Simulation summary

MACE-MPA-0 (machine-learned potential) predicts that Sr2MgOsO6 (#225) has a volume per atom of 12.7 Å^3/atom.
r2SCAN predicts that AuIn4 (Ccce) (-2% biaxial strain in the (010) plane) has a volume per atom of 24.6 Å^3/atom.
rev-vdW-DF2 gives GeSi6C7 (#160) (external pressure of 3 GPa) a volume per atom of 10.9 Å^3/atom.
MACE-MPA-0 (machine-learned potential) gives ScInO3 (#8) a volume per atom of 13.0 Å^3/atom.
PET-OMat-S (machine-learned potential) predicts that La2MnFeO6 (#148) (remark: not the ground state) has a volume per atom of 12.4 Å^3/atom.
rev-vdW-DF2 predicts that Hf2VSe6 (P-3m1) (remark: doubtful) has a volume per atom of 23.0 Å^3/atom.
LDA gives chalcopyrite magnesium silicon arsenide a volume per atom of 22.9 Å^3/atom.
MACE-MPA-0 (machine-learned potential) predicts that RuPdGe2 (#4) (biaxial ε_∥ = -1.2%, (001) plane) has a volume per atom of 14.8 Å^3/atom.
PBEsol gives HfTiMo2Si8 (#6) (biaxial ε_∥ = +0.8%, (100) plane) a volume per atom of 14.6 Å^3/atom.
PBE predicts that Co2Si-type dinickel germanide has a volume per atom of 12.0 Å^3/atom.
PET-OMat-S (machine-learned potential) predicts that VTiO4 (#65) has a volume per atom of 10.5 Å^3/atom.
PBEsol gives Ba2PbSnO6 (#225) a volume per atom of 14.9 Å^3/atom.
As measured, Rb2WCl6 (Fm-3m) has a volume of 27.42 Å³/atom (293 K, diffraction). PBE predicts that Rb2WCl6 (#225) has a volume per atom of 29.5 Å^3/atom.
PBEsol predicts that HfFeGe (#189) has a volume per atom of 14.7 Å^3/atom.
PBE gives Cd4Zn2S3Se3 (#164) a volume per atom of 20.8 Å^3/atom.
PBE gives MnWSb2 (#164) a volume per atom of 20.9 Å^3/atom.
Measurements on YAg (Pm-3m) find a volume of 23.70 Å³/atom (diffraction). PBEsol gives YAg (#221) a volume per atom of 23.0 Å^3/atom.
PBE predicts that NiPd (#221) has a volume per atom of 13.3 Å^3/atom.
In experiments on unstrained Si3N4 (P31c), the volume is 10.49 Å³/atom (diffraction). GFN1-xTB (tight binding) predicts that α-Si3N4 (P31c) (+0.5% biaxial strain in the (0001) plane) has a volume per atom of 11.5 Å^3/atom.
PBEsol gives MnFePtNi9 (Amm2) (+4.5% uniaxial strain along [100]) a volume per atom of 11.2 Å^3/atom.
PBE predicts that ordered RuGe0.25Si0.75 (#146) has a volume per atom of 13.6 Å^3/atom.
PBE+D3(BJ) gives CdGeS2 (I4/mcm) (+2.25% uniaxial strain along [001]) a volume per atom of 25.3 Å^3/atom.
rev-vdW-DF2 predicts that SnBi2Sb2Te7 (P3m1) (+2.4% biaxial strain in the (0001) plane) has a volume per atom of 34.1 Å^3/atom.
In the lab, Ge (Fd-3m) at ambient pressure shows a volume of 22.64 Å³/atom (298 K, diffraction). Tersoff (force field) gives diamond-cubic Ge (Fd-3m) (at 1.5 GPa) a volume per atom of 22.2 Å^3/atom.
PBE predicts that Cu2Co2AsSb (#99) (uniaxially strained by -0.75% along [110]) has a volume per atom of 14.5 Å^3/atom.
PET-OMat-S (machine-learned potential) predicts that Ba2PbHf3O9 (#123) (biaxial ε_∥ = -0.75%, (110) plane) has a volume per atom of 14.5 Å^3/atom.
PBE predicts that ordered ZnSe0.5Te0.5 (#156) has a volume per atom of 26.4 Å^3/atom.
PBE predicts that CdCo3O4 (#156) has a volume per atom of 12.9 Å^3/atom.
As measured, Cu2HgSnSe4 (I-42m) has a volume of 24.25 Å³/atom (diffraction). r2SCAN predicts that stannite Cu2HgSnSe4 has a volume per atom of 24.7 Å^3/atom.
PBE gives BaFe2Al9 (#191) (biaxial ε_∥ = -1%, (0001) plane) a volume per atom of 18.0 Å^3/atom.
rev-vdW-DF2 gives HfSnS3Se (#8) a volume per atom of 23.6 Å^3/atom.
In experiments on Sc (Fm-3m), the volume is 23.41 Å³/atom (diffraction). PET-OMAD-S (machine-learned potential) predicts that face-centered cubic scandium has a volume per atom of 23.6 Å^3/atom.